Crystal & Symmetry & Case & lab value & Theory & Remark & Result \\
\hline
cubic BiRuO$_{3}$ & Pm$\bar{3}$m, #221 & - & - & PBEsol+DMFT & - & largest lasting moment of a d shell in the paramagnet 0.551 μB; largest instantaneous moment of a d shell 1.391 μB; mass enhancement of the quasiparticles 1.756 \\
rhombohedral Ti$_{2}$CoNiSi$_{2}$ & R3m, #160 & - & - & r2SCAN+rVV10 & - & volume 14 Å³ per atom \\
rhombohedral Sc$_{2}$InGaO$_{6}$ & R3, #146 & -0.75% uniaxial strain along [11-20] & - & mBJ & - & mean electron effective mass 0.54 electron masses \\
rhombohedral SrNiZnSi & R3m, #160 & - & - & PBEsol & - & formation energy -0.4 eV per atom \\
tetragonal NbAg$_{5}$ & P4/mmm, #123 & - & - & TM & doubtful: it includes the strain energy of another functional's geometry & formation energy 0.1 eV per atom \\
PbCrF6 & I4/m & - & - & PBEsol & - & formation energy -2.4 eV per atom \\
monoclinic Be$_{2}$Mg$_{5}$ZnS$_{8}$ & C2, #5 & - & - & MACE-MPA-0 (machine-learned potential) & - & formation energy -1.2 eV per atom \\
rhombohedral Zn$_{3}$InAlSe$_{6}$ & R3, #146 & +1.5% biaxial strain in the (0001) plane & - & PBEsol & - & hole mass (harmonic mean over directions) 0.382 m_e; median energy of the optical transitions 4.903 eV; energy relative to the unstrained cell 2.780 meV/atom; mean in-plane stress, positive in tension 1.281 GPa \\
orthorhombic In$_{5}$GaP$_{3}$Sb$_{3}$ & Pmm2, #25 & - & - & r²SCAN & - & median energy of the optical transitions 3.688 eV \\
B1 CdO & - & +1.5% uniaxial strain along [001] & unstrained CdO (rock-salt, Fm-3m): density 8.15 g/cm³ & r²SCAN & - & density 8.045 g/cm³; mean distance to the nearest neighbour 2.351 Å; shortest distance from Cd to its first shell of neighbours 2.351 Å; longest distance from Cd to its first shell of neighbours 2.398 Å; mean transverse strain -0.466 % \\
delafossite ScCuO2 & R-3m & - & volume 12.75 Å³/atom (diffraction) & HSE06 & - & volume 13 Å³ per atom \\
orthorhombic ZnGeO$_{3}$ & Amm2, #38 & - & - & SevenNet-0 (machine-learned potential) & - & shear modulus (Hill average) 34.77 GPa; Young's modulus (Hill average) 91.96 GPa; Poisson's ratio (Hill average) 0.322; longitudinal speed of sound in a polycrystal 5.631 km/s; transverse speed of sound in a polycrystal 2.883 km/s; elastic Debye temperature 391.9 K \\
tetragonal LiGaGeO$_{4}$ & I$\bar{4}$, #82 & - & - & HSE06 & - & calculated smallest direct gap 5.239 eV \\
PdNi6Ag3Sn2 & P-3m1 & - & - & SevenNet-0 (machine-learned potential) & - & volume 14 Å³ per atom \\
HfTi2Se6 & P-31m & P-31m order with 33% unlike pairs & - & rev-vdW-DF2 & - & density of states within about 0.4 eV of the Fermi level 0.351 states/eV per atom; energy relative to the P-31m order with 67% unlike pairs 1.570 meV/atom \\
rhombohedral YFe$_{2}$NiGa$_{4}$ & R$\bar{3}$m, #166 & - & - & r2SCAN+rVV10 & - & net magnetic moment 0.6 μB per atom \\